Simulation summary

Crystal, Symmetry, System, Theory, Remark, Result, observed
Co3Ir, "Imm2, orthorhombic", -, DFT-LDA, -, V/N 11.1 Å³ per atom, -
NiAg, Pmma, -, HISS, doubtful: the cell isn't fully relaxed, V/N 15.3 Å³ per atom, -
BaCaPb, "P4/nmm, tetragonal", -, hybrid DFT (HSE06), -, elastic constant C33 44.20 GPa; elastic constant C44 14.10 GPa; Poisson's ratio (Voigt–Reuss–Hill average) 0.239; longitudinal sound speed in the polycrystalline material 2.998 km/s; polycrystalline shear wave velocity 1.756 km/s; θ_D from elastic constants 169.4 K, -
CH2ClI, "Pna2_1, orthorhombic", +0.5% isotropic strain within the (001) plane, r2SCAN+D3(BJ), -, maximum first-shell bond length around chlorine 1.770 Å, -
CsUAuSe3, Cmcm, -, DFT (PBEsol), -, density of states within about 0.4 eV of the Fermi energy 1.018 states/eV per atom; spin polarization P close to the Fermi level 99.11 %, -
MoTe6VZr, "Cm, monoclinic", -, hybrid DFT (HSE06), -, theoretical energy gap 0.00 eV, -
Si2W, "Pnma, orthorhombic", -0.8% isotropic strain within the (001) plane, DFT (r2SCAN), -, maximum first-shell bond length around silicon 2.933 Å; relative change in the (001) interplanar spacing 0.340 %, -
C14H4S12, "P2_1, monoclinic", -, r2SCAN+D3(BJ), -, m_h* (harmonic average over directions) 1.149 mₑ, -
GeInP, "P3m1, trigonal", -, OFR2, doubtful: the gap is so narrow that the bands may be crossed or inverted, theoretical energy gap 0.13 eV, -
BiPd8Zn2, "C2/m, monoclinic", -, BEEF-vdW, -, density of states within about 0.4 eV of the Fermi energy 0.474 states/eV per atom, -
W4CoP, P4/mcc, -, DFT (r2SCAN), -, density 16.40 g/cm³; mean nearest-neighbour (NN) spacing 2.484 Å; cell parameter a 5.841 Å; unit-cell edge length c 4.898 Å; average nearest-neighbor distance at the 15-coordinate W site 2.878 Å, -
Ta2Mo2CN3, P3m1, -0.5% uniaxial strain along [0001], DFT (r2SCAN), -, strain averaged over the two transverse directions 0.131 %, -
F2NiS2, "C2/m, monoclinic", -, r2SCAN+rVV10, -, cell parameter a 6.515 Å; lattice parameter b 3.019 Å; unit-cell edge length c 7.753 Å; density 3.509 g/cm³; mean nearest-neighbour (NN) spacing 1.944 Å; conventional unit cell angle β 93.58 degrees, -
CdMg2O4Pb, "Pmm2, orthorhombic", -, hybrid DFT (HSE06), -, photon energy at which the absorption coefficient reaches 10 μm⁻¹ 3.535 eV; reflectivity at 589 nm 12.37 %; refractive index at a wavelength of 589 nm 2.085; imaginary refractive index (589 nm) 0.000; refractive index at a wavelength of 193 nm 1.942; imaginary refractive index (193 nm) 0.974, -
Au6TiY, "P1, triclinic", "P1 ordering, 50% unlike pairs", DFT (r2SCAN), -, V/N 18.4 Å³ per atom, -
Ag15Cl3P4S16, "I-43d, cubic", -1.5% isotropic strain within the (110) plane, hybrid DFT (HSE06), -, theoretical minimum direct energy gap 2.573 eV; strain energy per atom 1.639 meV atom⁻¹; half-trace of the in-plane stress tensor (compression negative) -0.778 GPa, -
N5Ti4, "I4/m, tetragonal", -, DFT (r2SCAN), doubtful: two programs disagree under PBEsol, imaginary refractive index (589 nm) 1.674, -
Bi3SbSe2Te4, "Pm, monoclinic", -1% isotropic strain within the (010) plane, GFN1-xTB (tight binding), -, V/N 28.4 Å³ per atom, -
RhCu6, Fmmm, -, MACE-MPA-0 (machine-learned potential), without LO-TO splitting, highest phonon wavenumber at q = 0 (without LO–TO splitting) 239 cm⁻¹, -
α-C2Y, -, -, DFT (PBEsol), -, V/N 13.4 Å³ per atom, volume 13.95 Å³/atom (diffraction)
Mg2Se5TeZn4, "Cm, monoclinic", "(100) in-plane biaxial strain of +2%, no out-of-plane cell relaxation", DFT (r2SCAN), -, conduction-band effective mass 0.15 mₑ, -
Sn3CdO4, R-3m, -, vdW-DF, -, theoretical energy gap 0.00 eV, -
SrNb2S6, P-31m, -, PBEsol+DMFT, -, theoretical energy gap 1.21 eV, -
Hg3STe2, P3m1, -, Stillinger-Weber (force field), -, bulk modulus 49 GPa, -